The point defect Sn(Ge) in FeSi-type RuGe (12.5% Sn doping) was studied in HSE06 hybrid DFT, where its calculated widest gap near the Fermi level equals 0.560 eV and its calculated gap between filled and empty levels equals 0.560 eV. Measurements on undoped RuGe (B20 cubic, P213) find a band gap of 0.15 eV (ceramic, electrical resistivity).

Within r2SCAN meta-GGA, the neutral point defect V(S) (next to 2 Cd, 1 Mg and 1 Zn) in monoclinic MgCdZnS3 in Cm (pure-element reservoirs, 36-atom supercell) is found to have a formation energy of 3.3 eV.

Within HSE06 hybrid DFT, Li6AsPS2Se6 in Cm is found to have an electron effective mass of 1.06 electron masses.

The point defect Li(Ge) in cubic MnCo2Ge in Fm-3m (sublattice concentration 1/8) was studied in SevenNet-0 (machine-learned potential), where its substitution energy equals 1.3 eV.